First-principles data

PBE+D3 gives a (11-20)-oriented film of InGaNAs (about 8 Å thick, orientation given in the ordered crystal's axes, with phosphorus in place of the outermost arsenic) an E_vac − E_CBM of 4.65 eV.
HSE06@PBE predicts that the (100) surface of InGaTe5 [I-4] (7.9 Å film) has an E_vac − E_CBM of 3.83 eV.
HSE06 hybrid DFT predicts that a two-dimensional (2D) nanosheet of platinum ditelluride has an E_vac − E_CBM of 3.88 eV.
DFT (PBE) gives the (101) facet of tetragonal platinum monosulfide [P42/mmc, #131] (15.3 Å thick) an E_vac − E_CBM of 5.06 eV.
HSEsol gives a two-dimensional (2D) nanosheet of monoclinic Bi4S3Te3 [Cm, #8] (2-layer) (remark: doubtful) an E_vac − E_CBM of 4.40 eV.
DFT-LDA gives the (100) facet of tetragonal In2AlAs3 [I-4m2, #119] (4.3 Å thick) an E_vac − E_CBM of 3.95 eV.
DFT (PBEsol) predicts that the (11-20) surface of AuInTe2 [P3m1] (4.5 Å film) has an E_vac − E_CBM of 3.88 eV.
DFT (PBE) gives the (110) facet of zinc-blende ZnSe [F-43m, #216] (11.8 Å thick) an E_vac − E_CBM of 3.67 eV. In the lab, it shows an electron affinity of 4.12 eV ((110) face, photoemission ionisation energy minus band gap).
HSE06@PBE gives the (010) surface of SnGeN2 [Ima2] (11.7 Å film) an E_vac − E_CBM of 3.55 eV.
PBE+D3(BJ) predicts that a (001)-oriented film of magnesium sulphide (thickness ~10 Å, Ca replacing the outermost Mg atoms) has an E_vac − E_CBM of 1.87 eV.
HSE06@PBE predicts that the (0001) surface of beta-Ge3N4 [P63/m] (4.6 Å film) has an E_vac − E_CBM of 5.38 eV.
DFT-LDA gives a two-dimensional (2D) nanosheet of rhombohedral tungsten disulphide (1 monolayer) an E_vac − E_CBM of 3.66 eV.
rev-vdW-DF2 predicts that a sheet of ZrSSe [P-3m1] (1 layer) (remark: doubtful) has an E_vac − E_CBM of 5.32 eV.
PBE+D3(BJ) predicts that a sheet of Pt2SSe2Te [P3m1] (1 layer) (remark: doubtful) has an E_vac − E_CBM of 4.57 eV.
DFT (PBEsol) predicts that the (010) facet of demicheleite-(I) (bismuth sulfide iodide) [Pnma, #62] (6.2 Å thick) has an E_vac − E_CBM of 4.12 eV. Measurements on BiSI (Pnma) find an electron affinity of 4.3 eV (film, nanostructure, UPS ionisation energy minus optical gap).
RPBE gives the (0001) facet of β-silicon nitride (4.4 Å thick) an E_vac − E_CBM of 4.46 eV. When Si3N4 (amorphous) is measured, the electron affinity is 2 eV.